crystal & case & theory & mean atomic volume [Å³ per atom] & experimental value \\
\hline
L12 Pd$_3$Sn & +1.5% isotropic strain within the (111) plane & LDA & 15.5 & unstrained Pd3Sn (Pm-3m): volume = 15.61 Å³/atom (diffraction) \\